wurtzite aluminum antimonide(10-10), d_slab = 11.3 Å | MS2 | calculated lowest direct band-gap energy E_dir 1.338 eV; vs experiment: bulk AlSb (F-43m): smallest direct gap 2.3 eV
PbCdSSe [P63mc] | HSE06@PBE | calculated lowest direct band-gap energy E_dir 1.871 eV
MgV2O6 [C2/m], (110) surface, 12.7 Å film | PBE0 | calculated lowest direct band-gap energy E_dir 4.804 eV
zinc-blende tin carbide(110), H-passivated thin film, t = 5.3 Å | r²SCAN | calculated lowest direct band-gap energy E_dir 2.808 eV